Q: What does DFT-HSE06 give for Sc<sub>4</sub>C<sub>3</sub> (space group I-43d) (biaxially strained by +1.5% in the (001) plane, cell otherwise fixed)?
A: The computed band gap is 1.10 eV.

Task: estimate the OFR2 result for PtPdV<sub>6</sub> (space group Pm-3).
Answer: formation energy -0.30 eV/atom

Task: estimate the DFT-PBEsol result for SnMnSb<sub>2</sub>O<sub>8</sub> (space group Cmmm) (remark: not the ground state).
Answer: longitudinal speed of sound in a polycrystal 6.442 km/s, transverse speed of sound in a polycrystal 3.302 km/s and elastic Debye temperature 482.2 K

Task: estimate the optB86b-vdW result for krypton (space group P6<sub>3</sub>/mmc).
Answer: computed smallest direct gap 7.123 eV
In the lab, Kr (solid, Fm-3m) shows a band gap of 11.6 eV (single crystal).

Q: What does DFT-r2SCAN give for Mn8Co10NiPd (space group I4/mmm) (at 5 GPa)?
A: The computed band gap is 0.00 eV.

Task: estimate the GW (G0W0 from r²SCAN) result for PNi<sub>2</sub>GaO<sub>6</sub> (space group R3).
Answer: computed band gap 3.60 eV

Task: estimate the DFT-r2SCAN result for AlCu<sub>2</sub>Au (space group P4/mmm).
Answer: bulk modulus 154 GPa

Q: What does DFT-r2SCAN give for lithium nickel oxide (space group C2/c)?
A: The magnetic moment is 0.25 μB/atom.

Task: estimate the HSEsol result for Zn<sub>3</sub>AuPdNi (space group I4/mmm).
Answer: computed band gap 0.00 eV

Q: What does DFT-PBEsol give for ordered In<sub>0.625</sub>Ga<sub>0.375</sub>Te (space group P3m1) (using the In<sub>5</sub>Ga<sub>3</sub>Se<sub>8</sub> cell parameters)?
A: The density of states within about 0.4 eV of the Fermi level is 0.060 states/eV per atom.

Q: What does DFT-HSE06 give for Al<sub>3</sub>InSTe<sub>5</sub> (space group Cm) (under 3 GPa pressure)?
A: The computed smallest direct gap is 1.114 eV.

Task: estimate the r²SCAN-L result for TiAg (space group I41/amd).
Answer: volume 17.5 Å³/atom
In experiments on TiAg (P4/mmm), the volume is 17.17 Å³/atom (diffraction).